First-principles data

| compound | space group | theory | result | observed |
|---|---|---|---|---|
| HfLi2N2 | P-3m1 | DFT-PBE | C33 193.5 GPa; C44 107.7 GPa; ν_H 0.159; isotropic aggregate V_P 6.351 km s⁻¹; aggregate shear-wave velocity V_S 4.043 km s⁻¹; Θ_D (elastic) 612.4 K | - |
| LaGaO3 | Pm-3m | DFT-PBE | average volume per atom 12.0 Å³ per atom | LaGaO3 (Pnma): volume 11.74 Å³/atom (diffraction) |